Calculated properties

| Compound | Space group | Case | Functional | Result | experimental value |
|---|---|---|---|---|---|
| PuZr2Si2Sb2 | No. 139 | - | DFT-PBE | net magnetic moment μ 0.83 Bohr magnetons per atom | - |
| MnCo2Ga2 | No. 164 | - | DFT-r2SCAN | formation energy per atom -0.09 eV atom⁻¹ | - |
| CsBi(SO4)2 | No. 150 | - | r²SCAN+rVV10 | net magnetic moment μ 0.00 Bohr magnetons per atom | - |
| Na2LiAlF6 | P21/c | - | PBE0 | net magnetic moment μ 0.00 Bohr magnetons per atom | - |
| ThFe2Ge2 | No. 139 | - | DFT-r2SCAN | magnitude of the spin polarisation of the Fermi-level density of states 0.0 % | - |
| FeThS3 | No. 63 | - | r²SCAN+rVV10 | ρ_calc 6.48 g/cm^3; E_hull (compound itself excluded from the hull) 15 meV/atom; cohesive energy per atom 5.70 eV atom⁻¹ | - |
| SrAg2O4 | No. 65 | - | DFT-HSE06 | theoretical energy band gap 2.13 eV | - |
| Lu2Pt2Pb | P4/mbm | - | DFT-r2SCAN | formation energy per atom -1.11 eV atom⁻¹ | - |
| Li4Co3O7 | No. 8 | - | r²SCAN+U | cell volume per atom 7.9 Å^3/atom | - |
| Nb4TcSi | No. 124 | - | DFT-r2SCAN | net magnetic moment μ 0.00 Bohr magnetons per atom | - |
| HgRe2O8 | No. 147 | - | r²SCAN+rVV10 | formation energy per atom -1.46 eV atom⁻¹ | - |
| 3R-ZrCl2 | - | - | DFT-r2SCAN | net magnetic moment μ 0.00 Bohr magnetons per atom | - |
| CaPbMnO4 | No. 41 | - | DFT-r2SCAN | ρ_calc 6.99 g/cm^3; E_hull (compound itself excluded from the hull) 93 meV/atom; cohesive energy per atom 4.92 eV atom⁻¹ | - |
| Sc5Mg2Rh2Cd3 | No. 216 | treated as non-magnetic | DFT-r2SCAN | ρ_calc 5.29 g/cm^3; cohesive energy per atom 3.56 eV atom⁻¹; total DOS at the Fermi energy 0.703 per eV per atom | - |
| Sr2FeSbO6 | P21/c | - | DFT-PBE | ρ_calc 5.79 g/cm^3; E_hull (compound itself excluded from the hull) 12 meV/atom; cohesive energy per atom 5.01 eV atom⁻¹ | - |
| ordered AgTe0.5S1.5 | No. 9 | - | HSEsol | cell volume per atom 22.7 Å^3/atom | volume 22.90 Å³/atom (diffraction) |